r2SCAN+D4 run on Cu₃Si₂O₇ (space group P3̄m1, no. 164) finished: enthalpy of formation = -1.74 eV atom⁻¹
r2SCAN+rVV10 run on CaBe₄SiAs₂ (space group R3̄m, no. 166) finished: density = 3.40 g/cm3, cohesive energy = 3.97 eV atom⁻¹
r2SCAN meta-GGA run on CeBC (space group Cmcm, no. 63) finished: net magnetization = 0.00 μB/atom
DFT (PBE) run on CaF₂ (space group Pnma, no. 62) finished: density = 3.34 g/cm3, formation energy ΔEcp relative to the most competing phases = 52 meV/atom, cohesive energy = 5.28 eV atom⁻¹; vs lab value: CaF2 (Fm-3m): cohesive energy = 1548 kJ/mol (298 K, enthalpy of atomization at 25 C); CaF2 (fluorite, Fm-3m): density = 3.2 g/cm³ (colorless)
rev-vdW-DF2 run on TlPO2F2 (space group P21/m) finished: enthalpy of formation = -2.19 eV atom⁻¹
r2SCAN meta-GGA run on NaTiF4 (space group Pbcn) finished: computed minimum direct band gap = 1.24 eV
DFT (PBE) run on CsCl-type SmTl finished: average volume per atom = 28.8 A^3/atom; vs lab value: volume = 28.09 Å³/atom (diffraction)
HSE06 hybrid DFT run on Li2Be(CO3)2 (space group P1) finished: computed band gap = 6.52 eV